| crystal | space group | case | method | remark | result | measured |
|---|---|---|---|---|---|---|
| 3R-WS2 | R3m | at 0.5 GPa | HSE06@PBE | - | theoretical band gap 1.4 eV | WS2 (3R, R3m) at ambient pressure: optical gap = 2.07 eV |
| Ba2PbSnO6 | P4/mmm | - | WC | doubtful: it includes the strain energy of another functional's geometry | formation energy from the elements -1.9 eV atom⁻¹ | - |
| Sr2SO5 | #12 | - | r2SCAN meta-GGA | - | CBM effective mass 0.53 m_e | - |
| Ag2O3 | #43 | - | DFT (PBE) | - | unit-cell edge length a 10.58 Å; cell length b 12.95 Å; lattice parameter c 3.851 Å; density 6.636 g/cm3; average nearest-neighbour interatomic distance 2.002 Å; minimum distance from Ag to its nearest neighbors 1.980 Å | a = 10.49, b = 12.869, c = 3.664 Å (diffraction, on the paper's own axes), density = 7.084 g/cm³ |
| SnSiGe | #8 | under biaxial strain of +1.6% in the (100) plane, other dimensions fixed | GFN1-xTB (tight binding) | without LO-TO splitting | highest Γ-point phonon frequency 357 cm-1 | - |
| RuCoNi2Si8 | #8 | - | DFT (PBE) | - | formation energy from the elements -0.4 eV atom⁻¹ | - |
| wurtzite InP | #186 | - | r2SCAN meta-GGA | without LO-TO splitting | highest Γ-point phonon frequency 332 cm-1 | InP (zinc blende, F-43m): highest zone-centre phonon = 305 cm⁻¹ (single crystal, 300 K, Raman scattering) |
| KNbS3 | R3m | - | MACE-MPA-0 (machine-learned potential) | without LO-TO splitting | highest Γ-point phonon frequency 363 cm-1 | - |
| ZrNi3 | #221 | - | DFT-LDA | doubtful: the average over energy may be far from the value at the Fermi level itself, and can even change the other way | density of states N(E) averaged over approximately EF ± 0.2 eV 0.997 states/eV per atom; avg. Fermi velocity vF 1.247 10⁵ m/s | - |
| cubic LaAlO3 | - | ε_[110] = -1%, uniaxial | PET-OMAD-S (machine-learned potential) | without LO-TO splitting | highest Γ-point phonon frequency 667 cm-1 | - |
| Ba2ZrTiO6 | #123 | ε_[001] = -0.8%, uniaxial | DFT (PBE) | - | E_strain 0.725 meV atom⁻¹; σ (uniaxial, tension positive) -1.985 GPa | - |
| HfMoN2 | #25 | - | r²SCAN+rVV10 | - | mean atomic volume 11 Å3/atom | - |